HfNi, thin film exposing the (001) face, about 10 Å thick, with Zr for the outermost Hf by DFT-PBE → computed bandgap 0.00 eV
YSc3InN5 (I4mm), (110) surface, 4.6 Å film by DFT (LDA) → computed Eg (direct) 0.787 eV
In2PSb (P3m1) by DFT-PBE (remark: doubtful) → G_VRH 22.44 GPa, Young's modulus (Voigt–Reuss–Hill average) 57.61 GPa, elastic stiffness c11 75.26 GPa, elastic stiffness c12 32.34 GPa, elastic stiffness c13 22.74 GPa, elastic stiffness c33 93.40 GPa
B2 MnRh(110) slab, 6.3 Å film by DFT-PBEsol → workfunction 4.71 eV
2H beta-GaSe, freestanding sheet, 1 layer by PBE+D3(BJ) → energy of cleavage 0.30 J/m²
K₄HfCS₆(010) slab (Imm2), 17.0 Å film by DFT (LDA) → computed bandgap 1.74 eV
NaCdSb (Pnma), (010) surface, 4.7 Å film by DFT (r2SCAN) → avg. NN distance rNN 2.895 Å, slab thickness d between the centres of the outermost atoms 2.446 Å, minimum atomic pair distance r_min 2.811 Å
GeSn2SiO8 (P2/m) by DFT-PBEsol → E_form -1.91 eV/atom
baddeleyite-type NbNO (P21/c) by DFT-PBE → volume per atom 10.8 Å³ per atom; vs expt.: volume 10.65 Å³/atom (diffraction)
SrCaH4 (Pmn21), (100) surface, 3.7 Å film by optB88-vdW (remark: doubtful: it includes the strain energy of another functional's geometry) → γ_surf 0.64 J/m²
Ni₂GaAs(010) slab (Pmc2₁), 17.0 Å film by DFT-PBEsol → workfunction 4.62 eV
TaRu₂Al(110) slab (P4/mmm), 4.4 Å film by PET-OMAD-S (machine-learned potential) → γ_surf 2.46 J/m²
AlSb, silicon replacing antimony (Si_Sb) in a sheet, 1 in 18 by DFT-PBEsol → DOS near EF (about ±0.4 eV) 0.506 states/eV per atom
In₆PSb₅ (P3̄m1) by PW91 → DOS near EF (about ±0.4 eV) 0.546 states/eV per atom
ThCoAu (P63/mmc) by DFT (r2SCAN) → magnetic moment per atom 0.35 μ_B/atom
PdS₂ (Pbca), gold replacing palladium (Au_Pd), 1 in 8 by PBE+D3(BJ) → substitutional energy 1.25 eV
HfTiN2 (P4/mmm) by DFT (LDA) → volume per atom 10.2 Å³ per atom
In₃AlGa₂N₆ (Cm) by DFT-PBEsol → volume per atom 13.2 Å³ per atom
CoB (Pnma) by DFT (r2SCAN) → E_form -0.30 eV/atom
LaAgF₄ (R3̄m) by SevenNet-l3i5 (machine-learned potential) → bulk modulus B 56 GPa
MoReS₃Se (Pmn2₁) by r2SCAN+rVV10 → DOS near EF (about ±0.4 eV) 0.408 states/eV per atom
AlFe(110) slab (Pm3̄m), 6.0 Å film by PET-OMat-S (machine-learned potential) → γ_surf 1.96 J/m²
Hg₆SeTe₅(010) slab (Cm), 6.8 Å film by PET-OMAD-S (machine-learned potential) → γ_surf 0.17 J/m²
Sr₂H₂ClBr (P4mm), sulfur replacing chlorine (S_Cl), 1 in 4 by PBE+D3(BJ) (remark: doubtful: it includes the strain energy of another functional's geometry) → substitutional energy 2.77 eV
CoAgAl₂ (P4/mmm), neutral cobalt-on-silver antisite (Co_Ag), under -2.4% of biaxial strain in the (001) plane (on the ordered crystal's own axes), 32-atom cell by revPBE (remark: doubtful) → net μ_spin per cell 2.495 Bohr magnetons
GaAl2P2As (P3m1) by hybrid DFT (HSE06) → computed largest Eg near the Fermi energy 2.142 eV, computed energy gap between occupied and unoccupied states 2.142 eV
Y₂TaNbO₈ (C2) by DFT (r2SCAN) → a-axis length 7.028 Å, b lattice parameter 10.98 Å, lattice constant c 5.079 Å
Ge2STe (Cm), (010) surface, 11.9 Å film by PET-OMat-S (machine-learned potential) → γ_surf 0.24 J/m²
HfTiSiGe (Pm) by DFT-PBEsol → E_form -0.76 eV/atom
NaTiWO4 (P3m1) by r2SCAN+D3(BJ) → volume per atom 10.7 Å³ per atom
NbRh (P4/mmm), molybdenum replacing niobium (Mo_Nb), 1 in 16 by SCAN (remark: doubtful: it includes the strain energy of another functional's geometry) → substitutional energy 0.22 eV
ordered Sn₀.₅Si₀.₄Ge₀.₁ (R3m) by DFT-PBEsol → density 4.762 g/cm3, avg. NN distance rNN 2.545 Å, a-axis length 4.216 Å, lattice constant c 52.91 Å, mean interatomic distance between germanium and its 4 nearest neighbouring atoms 2.499 Å, mean interatomic distance between silicon and its 4 nearest neighbouring atoms 2.535 Å